DFT-LDA gives Ni3Pd3CoMn [P-4m2] (remark: not the ground state) a volume per atom of 11.9 Å³/atom. HSEsol predicts that bismuth scandium oxide [P4mm] (at a pressure of 5 GPa) has a computed lowest direct band-gap energy E_dir of 3.596 eV. PBEsol+D3(BJ) gives Ga3NPAs [Imm2] a volume per atom of 17.5 Å³/atom. PBE+D3(BJ) predicts that BiTaC2 [R3m] has a conduction-band effective mass of 0.58 mₑ. HSE06 hybrid DFT gives a 2D slab of stannic sulfide an ionization potential of 7.42 eV. SevenNet-l3i5 (machine-learned potential) gives Al2GaInS5O [P1] (biaxially strained by -1.5% in the (001) plane) a volume per atom of 19.2 Å³/atom. GGA-PBEsol gives ZrHfCN [Pm] a lattice parameter a of 5.610 Å, a lattice parameter b of 3.244 Å, a c lattice constant of 10.75 Å, a ρ of 10.19 g cm⁻³, a mean nearest-neighbour distance of 2.271 Å and a β (conventional cell) of 99.99 °. r2SCAN meta-GGA predicts that beta-trisilicon tetranitride (initially P63/m) has a computed lowest direct band-gap energy E_dir of 5.203 eV. When Si3N4 (Fd-3m) is measured, the band gap is 5.05 eV. GGA-PBEsol gives Mn2Fe4CdPb [R-3m] (on the lattice of Mn2Fe4CdGe) a magnetic moment of 1.57 Bohr magnetons per atom. MACE-MPA-0 (machine-learned potential) predicts that ZnAg2Ni [P4/mmm] has a minimum optical phonon frequency ω_min at the Γ point (imaginary modes negative) of 91.58 cm⁻¹. LAK gives a 2D slab of ordered GeS1.5Se0.5 (remark: doubtful) an ionization potential of 6.35 eV. PBEsol+D3(BJ) gives In2PBi [R3m] (remark: doubtful: it includes the strain energy of another functional's geometry) a ΔEf of 0.08 eV/atom. SevenNet-l3i5 (machine-learned potential) predicts that Ge2BiSbTe5 [P1] has a volume per atom of 33.3 Å³/atom. PBE+D3(BJ) gives ordered Mo0.5W0.5S2 [P-6m2] (biaxially strained by +1% in the (0001) plane) a computed lowest direct band-gap energy E_dir of 1.433 eV. Measurements on unstrained Mo0.5W0.5S2 (alloy, P63/mmc) find a smallest direct gap of 1.92 eV (80 K, reflectance). GGA-PBEsol predicts that Ti2SiGe [C2/m] has a volume per atom of 14.9 Å³/atom. revPBE predicts that titanium(IV) oxide [P42/nmc] has a ΔEf of -2.77 eV/atom. As measured, TiO2 (P42/mnm) has a formation enthalpy of -943.9 kJ/mol, or -3.261 eV/atom (298 K, CODATA review of thermochemical data). WC gives high cristobalite (silicon(IV) oxide) (+1% (111) biaxial strain, out-of-plane dimension fixed) a computed lowest direct band-gap energy E_dir of 5.458 eV. Experiment gives unstrained SiO2 (P42/mnm) an optical gap of 8.75 eV (single crystal, 290 K, optical absorption threshold). PET-OMat-S (machine-learned potential) predicts that Pb2FeCoO6 [Fm-3m] has a compression modulus of 121 GPa. r²SCAN+rVV10 gives rock-salt lead monotelluride [Fm-3m] a compression modulus of 45 GPa. Experimentally, it has a bulk modulus of 40.1 GPa. DFT-LDA gives NbV2TiO8 [Pmmm] (-1.6% axial strain in the [100] direction) a magnetic moment of 0.22 Bohr magnetons per atom. GGA-PBEsol gives WMo6 [Fmmm] (-1% biaxial strain in the (010) plane) a volume per atom of 15.2 Å³/atom. CHGNet 0.3.0 (machine-learned potential) gives tetragonal diplatinum silicide (+1.5% axial strain in the [001] direction) (remark: doubtful) an elastic strain energy of 0.603 meV/atom and a uniaxial stress (+ tensile, − compressive) of 0.897 GPa. PBE+U gives Ba2BiTaO6 [R-3] a computed Eg of 2.56 eV. Experiment gives Ba2BiTaO6 (R-3) a band gap of 3.2 eV (film, 40 nm, optical absorption). revPBE+D3(BJ) predicts that ordered AlTe0.5Se0.5 [R3m] has a ΔEf of -0.38 eV/atom.